crystal, symmetry, experiment, functional, volume [Å³/atom]
GaNbO4, I-4, GaNbO4 (C2): volume = 12.59 Å³/atom (diffraction), PET-OMAD-S (machine-learned potential), 25.0
wurtz-kesterite copper zinc silicon sulfide, -, "Cu2ZnSiS4 (Pmn21): volume = 18.26 Å³/atom (296 K, diffraction)", PBEsol, 17.5